| Formula | Symmetry | System | Method | Result | expt. |
|---|---|---|---|---|---|
| HfSeO | - | 2D form | PBEsol | cell parameter a 3.414 angstrom; mean distance to the closest neighbouring atom 2.293 angstrom; z_max − z_min of the atomic positions 2.534 angstrom; shortest Hf–neighbor distance in the first coordination shell 2.126 angstrom; longest Hf bond length in the first coordination shell 2.126 angstrom | - |
| tetragonal BiOBr | P4/nmm | +1.6% biaxial strain in the (001) plane | PBE+D3(BJ) | cell parameter a 3.999 angstrom; c-axis lattice parameter 7.892 angstrom; density ρ 8.022 g cm⁻³; mean distance to the closest neighbouring atom 2.637 angstrom; shortest Br–neighbor distance in the first coordination shell 3.204 angstrom; longest Br bond length in the first coordination shell 3.999 angstrom | unstrained BiOBr (PbFCl type, P4/nmm): a = 3.926, c = 8.103 Å (298 K); unstrained BiOBr (tetragonal, E0_1 type, P4/nmm): density 8.082 g/cm³ |
| Nd2AlGaO6 | R-3 | under biaxial strain of -1.5% in the (0001) plane | PBEsol | cell parameter a 5.311 angstrom; c-axis lattice parameter 13.09 angstrom; density ρ 7.495 g cm⁻³; mean distance to the closest neighbouring atom 1.973 angstrom; shortest O–neighbor distance in the first coordination shell 1.874 angstrom; longest O bond length in the first coordination shell 1.945 angstrom | - |
| KNbSe3 | R3m | at 1.5 GPa | r²SCAN | cell parameter a 7.162 angstrom; c-axis lattice parameter 9.025 angstrom; density ρ 4.583 g cm⁻³; mean distance to the closest neighbouring atom 2.620 angstrom; shortest Nb–neighbor distance in the first coordination shell 2.380 angstrom; longest Nb bond length in the first coordination shell 2.380 angstrom | - |
| IGZO | R3m | under uniaxial strain of -1% in the [11-20] direction | PBEsol | cell parameter a 3.320 angstrom; c-axis lattice parameter 25.87 angstrom; density ρ 6.379 g cm⁻³; mean distance to the closest neighbouring atom 1.983 angstrom; shortest Ga–neighbor distance in the first coordination shell 1.908 angstrom; longest Ga bond length in the first coordination shell 1.977 angstrom | InGaZnO4 (R-3m): density 6.1 g/cm³ (single crystal, epitaxial film, X-ray reflectivity) |
| HfSnO4 | I4_1/a | at 8 GPa | r²SCAN | cell parameter a 5.012 angstrom; c-axis lattice parameter 10.36 angstrom; density ρ 9.221 g cm⁻³; mean distance to the closest neighbouring atom 1.995 angstrom; shortest Sn–neighbor distance in the first coordination shell 1.973 angstrom; longest Sn bond length in the first coordination shell 1.973 angstrom | - |
| ZrMoC2 | R-3m | - | PBE | cell parameter a 3.189 angstrom; c-axis lattice parameter 15.67 angstrom; density ρ 7.626 g cm⁻³; mean distance to the closest neighbouring atom 2.235 angstrom; shortest Zr–neighbor distance in the first coordination shell 2.303 angstrom; longest Zr bond length in the first coordination shell 2.303 angstrom | - |
| TaWS3Se | P3m1 | under biaxial strain of -2% in the (0001) plane | PBE+D3(BJ) | cell parameter a 3.190 angstrom; c-axis lattice parameter 12.30 angstrom; density ρ 8.267 g cm⁻³; mean distance to the closest neighbouring atom 2.444 angstrom; shortest Ta–neighbor distance in the first coordination shell 2.429 angstrom; longest Ta bond length in the first coordination shell 2.566 angstrom | - |
| α-lead dioxide | Pbcn | under biaxial strain of +2% in the (100) plane | PBEsol | cell parameter a 4.951 angstrom; unit cell dimension b 6.047 angstrom; c-axis lattice parameter 5.590 angstrom; density ρ 9.492 g cm⁻³; mean distance to the closest neighbouring atom 2.154 angstrom; shortest Pb–neighbor distance in the first coordination shell 2.154 angstrom | PbO2 (Pbcn): a = 4.948, b = 5.951, c = 5.497 Å (diffraction, on the paper's own axes); unstrained PbO2 (α (columbite), Pbcn): density 9.8 g/cm³ (X-ray) |
| Re3B | Cmcm | - | PBE | cell parameter a 2.903 angstrom; unit cell dimension b 9.398 angstrom; c-axis lattice parameter 7.344 angstrom; density ρ 18.88 g cm⁻³; mean distance to the closest neighbouring atom 2.233 angstrom; shortest Re–neighbor distance in the first coordination shell 2.218 angstrom | a = 2.89, b = 9.313, c = 7.258 Å (diffraction, on the paper's own axes), density 19.66 g/cm³ (X-ray density) |
| VSnS4 | Cmmm | - | PBEsol | cell parameter a 8.041 angstrom; unit cell dimension b 8.058 angstrom; c-axis lattice parameter 3.734 angstrom; density ρ 4.090 g cm⁻³; mean distance to the closest neighbouring atom 2.373 angstrom | - |
| HfNb2Mo3N6 | P3m1 | - | r²SCAN | cell parameter a 2.911 angstrom; c-axis lattice parameter 17.27 angstrom; density ρ 9.645 g cm⁻³; mean distance to the closest neighbouring atom 2.203 angstrom | - |
| Ni3Cd3Te4 | Pm | -0.8% biaxial strain in the (010) plane | PBEsol | cell parameter a 6.332 angstrom; unit cell dimension b 4.021 angstrom; c-axis lattice parameter 8.661 angstrom; density ρ 7.765 g cm⁻³; mean distance to the closest neighbouring atom 2.572 angstrom; shortest Cd–neighbor distance in the first coordination shell 2.541 angstrom | - |
| CuTlSe2 | I-42d | - | PBEsol | cell parameter a 5.842 angstrom; c-axis lattice parameter 11.78 angstrom; density ρ 7.036 g cm⁻³; mean distance to the closest neighbouring atom 2.468 angstrom; shortest Tl–neighbor distance in the first coordination shell 2.702 angstrom; longest Tl bond length in the first coordination shell 2.702 angstrom | a = 5.844, c = 11.65 Å (chalcopyrite, L.T., 298 K), density 7.11 g/cm³ (chalcopyrite, low-temperature form) |
| MgZnO2 | P3m1 | -4.5% biaxial strain in the (0001) plane | PBEsol | cell parameter a 3.120 angstrom; c-axis lattice parameter 5.362 angstrom; density ρ 4.469 g cm⁻³; mean distance to the closest neighbouring atom 1.941 angstrom; shortest O–neighbor distance in the first coordination shell 1.927 angstrom; longest O bond length in the first coordination shell 1.960 angstrom | - |
| GeSi3C3Sn | P3m1 | - | rVV10 | cell parameter a 3.114 angstrom; c-axis lattice parameter 13.98 angstrom; density ρ 4.407 g cm⁻³; mean distance to the closest neighbouring atom 2.026 angstrom | - |
| SnGe3S4 | C2/m | under biaxial strain of -3% in the (001) plane | r²SCAN | cell parameter a 12.49 angstrom; unit cell dimension b 3.768 angstrom; c-axis lattice parameter 7.077 angstrom; density ρ 4.735 g cm⁻³; mean distance to the closest neighbouring atom 2.577 angstrom; shortest Ge–neighbor distance in the first coordination shell 2.488 angstrom | - |
| tungsten diarsenide | I4/mmm | - | PBE+D3(BJ) | cell parameter a 3.110 angstrom; c-axis lattice parameter 10.80 angstrom; density ρ 10.61 g cm⁻³; mean distance to the closest neighbouring atom 2.658 angstrom | - |
| Al2NP | P3m1 | under biaxial strain of +0.75% in the (0001) plane | PBE | cell parameter a 3.519 angstrom; c-axis lattice parameter 5.778 angstrom; density ρ 2.651 g cm⁻³; mean distance to the closest neighbouring atom 2.046 angstrom; shortest N–neighbor distance in the first coordination shell 1.913 angstrom; longest N bond length in the first coordination shell 2.087 angstrom | - |
| W4ZrN5 | I4/m | at 3 GPa | PBEsol | cell parameter a 6.893 angstrom; c-axis lattice parameter 4.406 angstrom; density ρ 14.22 g cm⁻³; mean distance to the closest neighbouring atom 2.091 angstrom; average distance from the Zr site to its 6 nearest neighbors 2.184 angstrom | - |
| lanthanum copper oxysulfide | P4/nmm | under biaxial strain of +2% in the (001) plane | PBEsol | cell parameter a 4.015 angstrom; c-axis lattice parameter 8.194 angstrom; density ρ 6.299 g cm⁻³; mean distance to the closest neighbouring atom 2.373 angstrom; shortest S–neighbor distance in the first coordination shell 2.392 angstrom; longest S bond length in the first coordination shell 2.392 angstrom | unstrained LaCuOS (P4/nmm): a = 3.999, c = 8.53 Å (X-ray diffraction), density 6.14 g/cm³ (measured density) |
| Sc4Fe2InAl | Pmmm | under biaxial strain of -2.4% in the (010) plane | PBE | cell parameter a 3.140 angstrom; unit cell dimension b 6.545 angstrom; c-axis lattice parameter 6.834 angstrom; density ρ 5.124 g cm⁻³; mean distance to the closest neighbouring atom 2.761 angstrom; shortest Fe–neighbor distance in the first coordination shell 2.676 angstrom | - |
| NbMoS4 | P-6m2 | under biaxial strain of +1% in the (0001) plane | PBE+D3(BJ) | cell parameter a 3.258 angstrom; c-axis lattice parameter 11.94 angstrom; density ρ 4.796 g cm⁻³; mean distance to the closest neighbouring atom 2.441 angstrom; shortest Mo–neighbor distance in the first coordination shell 2.423 angstrom; longest Mo bond length in the first coordination shell 2.423 angstrom | - |
| NbTaAl6 | C2/m | under biaxial strain of +2% in the (001) plane | PBE | cell parameter a 9.616 angstrom; unit cell dimension b 3.934 angstrom; c-axis lattice parameter 7.662 angstrom; density ρ 5.494 g cm⁻³; mean distance to the closest neighbouring atom 2.742 angstrom; shortest Al–neighbor distance in the first coordination shell 2.740 angstrom | - |